According to PET-OMat-S (machine-learned potential), V₅Ni in Cmmm, no. 65 (at 3 GPa) has a volume of 12.8 Å³ per atom.

At the PBEsol level, La4Sc in I4/m shows a volume of 31.6 Å³ per atom.

At the r2SCAN level, Cr₂Mn in Cmcm, no. 63 (-0.8% biaxial strain in the (010) plane) shows a volume of 10.9 Å³ per atom.

At the PET-OMAD-S (machine-learned potential) level, BP (boron phosphide) in P6₃/mmc, no. 194 shows a volume of 10.1 Å³ per atom. Experiment gives BP (F-43m) a volume of 11.68 Å³/atom (diffraction).

According to PET-OMAD-S (machine-learned potential), MgPt₂Al in P4/mmm, no. 123 has a volume of 14.7 Å³ per atom.

At the SCAN0 level, KLiZnTe₂ in P3m1, no. 156 shows a volume of 29.0 Å³ per atom.

At the PET-MAD-S 1.6 (machine-learned potential) level, AgGaSe₂ (silver gallium selenide) in P4̄m2, no. 115 shows a volume of 24.8 Å³ per atom. Measurements on AgGaSe2 (I-42d) find a volume of 24.26 Å³/atom (diffraction).

According to PET-OMAD-S (machine-learned potential), La₄Al₃PtGe₄ in C2, no. 5 has a volume of 22.9 Å³ per atom.

According to rMS-RPBEl, V₂MoSi₂ in P4/mbm, no. 127 has a volume of 13.5 Å³ per atom.

At the LDA level, MgZr₃C in Pm3̄m, no. 221 shows a volume of 18.5 Å³ per atom.

According to HSE06, Nb₄ZnC₂S in P6̄m2, no. 187 has a volume of 14.0 Å³ per atom.

According to HSE06, MgZrIrAl in F4̄3m, no. 216 has a volume of 16.4 Å³ per atom.

At the r2SCAN level, SiO₂ (silica) in Ibam, no. 72 (-2.4% uniaxial strain along [100]) shows a volume of 12.6 Å³ per atom. Experimentally, unstrained SiO2 (P3221) has a volume of 12.56 Å³/atom (298 K, diffraction).

At the HISS level, GeSi₉ in R3m, no. 160 shows a volume of 20.1 Å³ per atom.

According to HSE06, Sc2NaCuO4 in R-3m (1 + 1 superlattice) has a volume of 13.5 Å³ per atom.

According to PBEsol, LaAgCdSb₂ in P3m1, no. 156 (at 3 GPa) has a volume of 26.3 Å³ per atom.

At the r2SCAN level, zinc-blende gallium antimonide in F4̄3m, no. 216 (+0.8% biaxial strain in the (111) plane) shows a volume of 29.2 Å³ per atom.

According to r2SCAN, Cu2CdPbS2Se2 in Fmm2 has a volume of 23.7 Å³ per atom.

At the r2SCAN+rVV10 level, PbZnTe₂ in Cm, no. 8 shows a volume of 34.2 Å³ per atom.

According to PET-OMAD-S (machine-learned potential), ZnGa2SiN4 in Pmm2 has a volume of 10.9 Å³ per atom.

At the HSE06 level, Sr3Ca3CoCu2Al3 in Cm shows a volume of 31.4 Å³ per atom.

According to HSE06, Cs₂KRbPt₂C₄ in Cm, no. 8 has a volume of 27.7 Å³ per atom.

At the HSE06 level, TiIrAl in P6̄2m, no. 189 shows a volume of 15.0 Å³ per atom.

At the PBEsol level, In₂B₂PSb₃ in R3m, no. 160 shows a volume of 23.2 Å³ per atom.